{"formula": "SnSi4C5", "sg": "Imm2, #44", "xc": "AK13", "hole mass (harmonic mean over directions) [m_e]": 0.659}
{"formula": "Zr3ScIn2Al2 intermetallic", "sg": "I4mm, #107", "xc": "MS-B86bl", "density of states within about 0.4 eV of the Fermi level [states/eV per atom]": 0.729, "energy of mixing from Zr2InAl and Sc2InAl in the P4/mmm structure [meV/atom]": 13.76}
{"formula": "Ba2SrH3O3Br3", "sg": "R3, #146", "case": "+2% [11-20] uniaxial strain", "xc": "optB88-vdW", "calculated band gap [eV]": 4.0}
{"formula": "rhombohedral KNbO3", "sg": "R3m", "case": "+2.4% biaxial strain in the (11-20) plane, other dimensions held", "xc": "PBEsol", "energy relative to the unstrained cell [meV/atom]": 11.75, "mean in-plane stress, positive in tension [GPa]": 5.953}
{"formula": "Ca2Ru intermetallic", "sg": "Fm-3m, #225", "xc": "LDA", "calculated band gap [eV]": 0.0}
{"formula": "Rh3Cu intermetallic", "sg": "P4/mmm, #123", "xc": "MS0", "volume [Å³/atom]": 13}
{"formula": "CdInPSe", "sg": "R3m", "case": "on the lattice of CdInPS", "xc": "evGW0@r²SCAN", "calculated band gap [eV]": 1.6}
{"formula": "TiIrPtNi intermetallic", "sg": "Pmmm, #47", "xc": "rMS-RPBEl", "calculated band gap [eV]": 0.0}
{"formula": "Hf2Ir intermetallic", "sg": "I4/mmm, #139", "xc": "PBEsol", "volume [Å³/atom]": 18}
{"formula": "CdRh2In intermetallic", "sg": "Fm-3m, #225", "xc": "r²SCAN+rVV10", "density of states within about 0.4 eV of the Fermi level [states/eV per atom]": 0.357}
{"formula": "Ca2NiPt3 intermetallic", "sg": "R-3m, #166", "xc": "r2SCAN", "density of states within about 0.2 eV of the Fermi level [states/eV per atom]": 0.729}
{"formula": "TlGaSSe", "sg": "R3m, #160", "xc": "rVV10", "energy of formation [eV/atom]": -0.4}
{"formula": "LiZrNO", "sg": "P-6m2, #187", "xc": "HSE06", "calculated smallest direct gap [eV]": 2.755}
{"formula": "cesium indium telluride CsInTe2", "sg": "I-4m2, #119", "xc": "SG4", "elastic Debye temperature [K]": 147.0}
{"formula": "Na2LiRhCl6", "sg": "R3", "case": "+0.8% uniaxial strain along [0001]", "xc": "MACE-MPA-0 (machine-learned potential)", "volume [Å³/atom]": 25}
{"formula": "Nb2MoCo intermetallic", "sg": "P4/mmm, #123", "case": "+3.6% [001] uniaxial strain, lateral dimensions fixed", "xc": "SevenNet-l3i5 (machine-learned potential)", "remark": "without LO-TO splitting", "top optical phonon [cm-1]": 199}
{"formula": "Ru2Ir intermetallic", "sg": "P-6m2, #187", "xc": "PET-OMat-S (machine-learned potential)", "remark": "without LO-TO splitting", "top optical phonon [cm-1]": 258}
{"formula": "calcium zinc gallium silicide CaZn2GaSi", "sg": "I-4m2, #119", "case": "same cell size and shape as CaZn2AlSi", "xc": "PBEsol", "resistivity from phonons at 300 K (in the basal plane) [μΩ cm]": 8.401, "resistivity from phonons at 300 K (along c) [μΩ cm]": 83.14, "electron-phonon coupling constant λ": 0.306, "electrons' mean free path at 300 K [nm]": 15.03}
{"formula": "sodium titanium chromium telluride Na2TiCrTe4", "sg": "P2/m, #10", "xc": "HSE06", "energy of formation [eV/atom]": -0.9}
{"formula": "ruthenium zirconium germanide Ru2ZrGe", "sg": "P4/mmm, #123", "xc": "r2SCAN", "density of states within about 0.4 eV of the Fermi level [states/eV per atom]": 0.213, "highest zone-centre vibration of the computed cell [cm⁻¹]": 274.4}
{"formula": "strontium barium oxide Sr5BaO6", "sg": "C2/m, #12", "xc": "PBEsol", "remark": "doubtful", "hole mass (harmonic mean over directions) [m_e]": 1.092}
{"formula": "AgAu3Sn", "sg": "Cm", "xc": "r2SCAN", "density [g/cm³]": 14.61, "mean distance to the nearest neighbour [Å]": 2.895, "lattice constant a [Å]": 9.239, "lattice constant b [Å]": 4.275, "lattice constant c [Å]": 6.492, "β of the conventional cell [°]": 133.5}
{"formula": "beta-selenium dioxide", "case": "under biaxial strain of -1.6% in the (001) plane", "xc": "rVV10", "lowest optical phonon at the zone centre (negative if imaginary) [cm⁻¹]": 36.13}
{"formula": "TiMoCu", "sg": "P4/nmm", "case": "+0.75% biaxial strain in the (100) plane", "xc": "PET-MAD-S 1.6 (machine-learned potential)", "energy relative to the unstrained cell [meV/atom]": 1.159, "mean in-plane stress, positive in tension [GPa]": 1.713}
{"formula": "YPb2SbO6", "sg": "C2/m", "case": "+4.5% shear strain between [001] and [010]", "xc": "MACE-MPA-0 (machine-learned potential)", "lowest optical phonon at the zone centre (negative if imaginary) [cm⁻¹]": -43.28}
{"formula": "WAl", "sg": "Pm-3m", "xc": "MS1", "density of states within about 0.4 eV of the Fermi level [states/eV per atom]": 1.070, "Drude plasma energy (mean over directions) [eV]": 7.774, "resistivity times mean free path, ρλ (mean over directions) [10⁻¹⁶ Ω m²]": 5.064, "energy relative to the P4/nmm structure [meV/atom]": 447.4}
{"formula": "potassium lithium arsenide K2LiAs", "sg": "R3m, #160", "xc": "PET-OMat-S (machine-learned potential)", "remark": "doubtful: it relaxed to a cell whose proportions differ from the given one's by over 8%", "bulk modulus [GPa]": 9}
{"formula": "strontium chloride SrCl4", "sg": "P-1, #2", "xc": "r2SCAN", "volume [Å³/atom]": 30}
{"formula": "rubidium thallium indium telluride Rb2TlInTe2", "sg": "Pm, #6", "xc": "PET-OMat-S (machine-learned potential)", "shear modulus (Hill average) [GPa]": 3.57, "Young's modulus (Hill average) [GPa]": 9.67, "highest zone-centre vibration of the computed cell [cm⁻¹]": 114.4, "Poisson's ratio (Hill average)": 0.355, "longitudinal speed of sound in a polycrystal [km/s]": 1.845, "transverse speed of sound in a polycrystal [km/s]": 0.876}
{"formula": "LaPtGe", "sg": "I41md", "xc": "r2SCAN", "resistivity from phonons at 300 K (in the basal plane) [μΩ cm]": 121.5, "resistivity from phonons at 300 K (along c) [μΩ cm]": 129.1, "electron-phonon coupling constant λ": 1.112, "electrons' mean free path at 300 K [nm]": 2.172, "expt.": "electron–phonon coupling constant 0.67 (tetragonal LaPtSi-type, ordered ternary variant of alpha-ThSi2, by McMillan's formula, specific heat and Tc)"}
{"formula": "Y2AgSn", "sg": "Fm-3m", "xc": "PET-OMAD-S (machine-learned potential)", "shear modulus (Hill average) [GPa]": 24.18, "Young's modulus (Hill average) [GPa]": 64.78, "elastic constant C11 [GPa]": 83.63, "elastic constant C12 [GPa]": 59.30, "elastic constant C44 [GPa]": 38.18, "Poisson's ratio (Hill average)": 0.340}
{"formula": "MgZn4SSe4", "sg": "R3m", "xc": "r2SCAN", "lowest optical phonon at the zone centre (negative if imaginary) [cm⁻¹]": 35.37, "mean electronic relative permittivity": 5.742, "long-wavelength refractive index (mean over directions)": 2.396, "birefringence (extraordinary less ordinary index)": -0.029}